compound; symmetry; case; theory; remark; result; experimental value
LaPd₂Pb(331) surface; Fm3̄m; -; DFT-r2SCAN; perhaps lowered by a distortion; surface energy 0.82 J m-2; -
SrTiN₂; P4/nmm; -; RPA on RPBE's orbitals, for r²SCAN's lowest face; -; RPA surface energy 0.82 J m-2; -
Cs₂MgGe; Cmcm; -; DFT-r2SCAN; -; ΔEf -0.15 eV/atom; -
HfTi₂Sn₂C₂; R3̄m; -; DFT-r2SCAN; -; net spin moment 0.00 μ_B/atom; -
La₂HgTiO₆; P2₁/c; -; DFT-r2SCAN; -; "shear modulus μ 36 GPa; Young's modulus of elasticity 100 GPa"; -
ordered Ba₀.₅Sr₀.₅SbO₃(21̄1̄3) surface; R3; -; DFT-r2SCAN; -; surface energy 0.36 J m-2; -
SrLaPt6P2; P2/m; (112) surface; RPBE; -; "oxygen adsorption energy calculated with the RPBE functional 0.18 eV; CO adsorption energy (RPBE) -1.05 eV; relative adsorption energy Ead(O) − Ead(CO) at the RPBE level 1.24 eV"; -
Li₅InTe₃; P3̄m1; neutral vacant tellurium site (VTe), tellurium chemical potential at its upper limit; r²SCAN+rVV10; -; E_form 2.69 eV; -
LiCa7Mg16F48; P1; -; DFT-r2SCAN; -; "shear modulus μ 32 GPa; Young's modulus of elasticity 83 GPa"; -
CaZr12C8O8; R-3m; -; DFT-r2SCAN; -; volume 14.2 Å³ per atom; -
Ni(HNO3)(NO3)2; Cc; (100) surface; r²SCAN+U+rVV10; -; surface energy 0.07 J m-2; -
InAlO₃; R3c; -; DFT-HSE06; -; "HSE06 conduction-band complexity factor 1; minimum eigenvalue of the electron effective mass tensor at the HSE06 level 0.31 m0; HSE06 conduction-band effective mass in the heavy-mass direction 0.35 m0; minimum vertical separation between the two lowest conduction bands near the CBM (HSE06) 2.24 eV; assured HSE06 conduction-band complexity factor 1; assured HSE06 electron DOS effective mass 0.32 m0"; -
K₂SrB₃CN₂; C2; -; r²SCAN+rVV10; -; bulk modulus K 42 GPa; -
LuCo₂B₂(116) surface; I4/mmm; spin polarisation off; DFT-r2SCAN; -; vacuum work function 3.79 eV; -
LiGdMg2Mo6O16; P3m1; -; r²SCAN+U; -; calculated direct gap Eg^dir 1.14 eV; -
Cs3InI4; Im-3m; -; DFT-HSE06; -; calculated direct gap Eg^dir 3.48 eV; -
GdGaTiO5; Pbam; -; r²SCAN+U; the magnetic order is undecided; net spin moment 0.00 μ_B/atom; -
LiCa₂IBr₂ClF; P2₁/m; -; DFT-HSE06; -; calculated direct gap Eg^dir 4.44 eV; -
NbGa3; I4/mmm; (112) surface; RPBE; -; hydrogen adsorption energy calculated with the RPBE functional -0.17 eV; -
ordered Cu₃Ta₀.₂Nb₀.₈S₄(001) surface; P4̄2m; different surface termination; DFT-r2SCAN; -; surface energy 0.49 J m-2; -
NaBaZrSbO₆; R3; -; DFT-r2SCAN; -; net spin moment 0.00 μ_B/atom; -
Mg5Al3; P63/mcm; -; DFT-r2SCAN; -; ΔEf 0.07 eV/atom; -
Sr₄As₂O; P4/nmm; -; DFT-HSE06; -; calculated direct gap Eg^dir 1.67 eV; -
Hf₃MnCu₃Be₂; P6̄2m; -; DFT-PBEsol; -; net spin moment 0.00 μ_B/atom; -
Zr₄ON₃; Cmmm; -; DFT-r2SCAN; -; "shear modulus μ 131 GPa; Young's modulus of elasticity 332 GPa"; -
ordered Hf₀.₅Zr₁.₅Fe₃Al; P3m1; -; DFT-r2SCAN; -; net spin moment 0.00 μ_B/atom; -
hexagonal C40 TiSi₂; -; -; DFT-r2SCAN; -; "shear modulus μ 128 GPa; Young's modulus of elasticity 299 GPa"; "TiSi2 (Fddd): shear modulus 116.9 GPa (single crystal, Hill average of Nakamura's measured elastic constants); TiSi2 (orthorhombic, Fddd): Young's modulus 270 GPa"
CsAcTa2O7; P4/mmm; -; DFT-HSE06; -; "calculated direct gap Eg^dir 4.17 eV; calculated band gap with SOC 3.87 eV"; -
Ba5(BO3)3Br; Pnma; -; DFT-HSE06; -; calculated direct gap Eg^dir 5.73 eV; -
Mg₄Hf₁₂N₁₆H; Cm; spin polarisation off; DFT-r2SCAN; -; ΔEf -1.69 eV/atom; -
Rh₂Pd₆ZnIn₇; P4/mmm; -; r²SCAN+rVV10; -; volume 16.5 Å³ per atom; -
ThPt₅Al; P4/mmm; neutral vacant platinum site (VPt); DFT-r2SCAN; -; vacancy-induced change in total magnetic moment 0.00 Bohr magnetons; -